Simulation summary

formula & symmetry & system & expt. & functional & result \\
\hline
cubic ZnS & - & biaxially strained by -1.5% in the (001) plane & unstrained ZnS (F-43m): volume 19.78 Å³/atom (diffraction) & PET-OMat-S (machine-learned potential) & atomic volume 19.9 Å^3/atom \\
Si$_{3}$As$_{4}$ & I$\bar{4}$3d, no. 220 & - & - & PET-OMAD-S (machine-learned potential) & wavenumber of the lowest-lying optical phonon at the Brillouin zone centre (negative if imaginary) 53.64 cm⁻¹ \\
Ag$_{2}$Ni$_{3}$SbO$_{8}$ & R$\bar{3}$m, no. 166 & pressure: 12 GPa & - & DFT-PBEsol & atomic volume 10.6 Å^3/atom \\
TaW$_{2}$ intermetallic & Fmmm, no. 69 & - & - & DFT (LDA) & DOS near E$_{F}$ (about ±0.2 eV) 0.429 states/eV per atom; ⟨v$_{F}$⟩ 8.268 10⁵ m/s \\
ordered Rb$_{0.5}$Li$_{0.5}$SrCl$_{3}$ & P4/mmm, no. 123 & pressure: 3 GPa & - & DFT-PBE & conduction-band effective mass 0.58 m_0 \\
GaAlNSb & R3m & - & - & r2SCAN+rVV10 & DOS near E$_{F}$ (about ±0.2 eV) 0.198 states/eV per atom; ⟨v$_{F}$⟩ 10.96 10⁵ m/s \\
Na$_{8}$InHg$_{3}$Pb$_{4}$ intermetallic & P$\bar{6}$m2, no. 187 & +3% biaxial strain parallel to (0001), zero out-of-plane strain & - & DFT-r2SCAN & DOS near E$_{F}$ (about ±0.4 eV) 0.288 states/eV per atom \\
chromium molybdenum oxide CrMoO$_{6}$ & Amm2, no. 38 & - & - & revTPSS & DOS near E$_{F}$ (about ±0.2 eV) 0.131 states/eV per atom \\
ordered Mg$_{0.5}$Zn$_{0.5}$O & Pmn2$_{1}$, no. 31 & under uniaxial strain of -1% in the [010] direction & - & revPBE+D3 & strain energy 0.378 meV per atom; stress along the uniaxial loading direction (positive for tension) -0.852 GPa \\
scandium aluminum nitride Sc$_{5}$AlN$_{6}$ & C2/m, no. 12 & under uniaxial strain of -0.5% in the [100] direction & - & DFT-PBE & longest center-to-vertex distance in the N coordination polyhedron 2.266 angstrom; average Poisson strain 0.092 % \\
Pb$_{2}$NI & R$\bar{3}$m, no. 166 & - & - & DFT-PBEsol & atomic volume 24.9 Å^3/atom \\
scandium gallium oxide ScGaO$_{3}$ & R32, no. 155 & - & - & DFT-PBE & ΔH$_{f}$ -2.63 eV/atom \\